Calculated properties

| Formula | Symmetry | Case | Method | Remark | Result | expt. |
|---|---|---|---|---|---|---|
| ordered Sc0.75Al0.25N | Cmmm | - | SevenNet-l3i5 (machine-learned potential) | - | volume 10.9 A^3/atom | - |
| Sr2SiO4 | Fddd | - | AK13 | - | electron effective mass m* 0.87 m₀ | - |
| Y2Pt2Zn | Immm | - | OFR2 | doubtful: it includes the strain energy of another functional's geometry | ΔHf -1.06 eV atom⁻¹ | - |
| PdP2O6 | Pmna | +1.5% [100] uniaxial strain | DFT-PBEsol | - | volume 13.7 A^3/atom | unstrained PdP2O6 (Pmna): volume = 13.41 Å³/atom (diffraction) |
| ordered Sc0.25Ga0.25Al0.5N | Cm | - | AM05 | doubtful: it includes the strain energy of another functional's geometry | ΔHf -1.32 eV atom⁻¹ | - |
| TaAgGa | P4/nmm | - | DFT-PBEsol | without LO-TO splitting | ω_max(Γ) 183 cm⁻¹ | - |
| TlGaCl5F | P1 | - | DFT-r2SCAN | - | highest zone-center phonon frequency of the computed cell 440.2 cm⁻¹; ΔE_mix vs. R-3 TlGaF6 and R-3 TlGaCl6 26.48 meV per atom | - |
| La3YO | Pm-3m | - | mBEEF | - | ΔHf -1.24 eV atom⁻¹ | - |
| hexagonal InFeO3 | P63/mmc | at 12 GPa | DFT-r2SCAN | not the ground state | dilatation ΔV/V -5.594 % | - |
| Be3N2 | P63/mmc | - | DFT-r2SCAN | - | minimum optical phonon frequency ω_min at the Γ point (imaginary modes negative) 248.4 cm⁻¹ | - |
| AgHg2GaS4 | I-42m | - | r2SCAN+D3(BJ) | - | ΔHf -0.47 eV atom⁻¹ | - |
| Zr4AgIn | P2/m | - | DFT-r2SCAN | - | volume 21.8 A^3/atom | - |
| NaICl6 | R-3 | - | DFT-HSE06 | - | minimum optical phonon frequency ω_min at the Γ point (imaginary modes negative) 58.27 cm⁻¹ | - |
| 2H-YCuO2 | P63/mmc | - | AM05 | - | volume 15.3 A^3/atom | - |
| ordered In0.75Ga0.25P0.75Sb0.25 | Cm | - | MACE-MPA-0 (machine-learned potential) | - | Debye characteristic temperature from elastic data 253.0 K | - |
| ordered Sn0.2Si0.8C | Imm2 | - | DFT-PBEsol | - | longitudinal wave velocity of the polycrystalline aggregate 9.807 km s⁻¹; transverse sound velocity vt of the polycrystalline aggregate 6.075 km s⁻¹; Debye characteristic temperature from elastic data 889.1 K | - |